formula & symmetry & measured & functional & remark & formation energy [eV/atom] \\
\hline
YAlO$_3$ (yttrium orthoaluminate) & #140 & YAlO3 (perovskite, Pnma): formation enthalpy = -1813.4 kJ/mol, or -3.7589 eV/atom (298 K) & PBE & - & -3.29 \\
YCN & #12 & - & LDA & doubtful: it includes the strain energy of another functional's geometry & -0.71 \\
Be$_2$CrCo & #225 & - & LDA & doubtful: it includes the strain energy of another functional's geometry & -0.02 \\
Pb3Ge5 & P3m1 & - & PBEsol & - & 0.25 \\
TiTaW2 & P4/mmm & - & SevenNet-0 (machine-learned potential) & - & -0.21 \\
CsCl-type rhodium aluminide & - & formation enthalpy = -212.7 kJ/mol, or -1.102 eV/atom (powder, direct synthesis calorimetry) & SCAN & - & -1.30 \\
Ti2S3Se & P3m1 & - & LDA & - & -1.39 \\
Na$_6$CdBr$_8$ & #225 & - & PET-OMAD-S (machine-learned potential) & - & -1.53 \\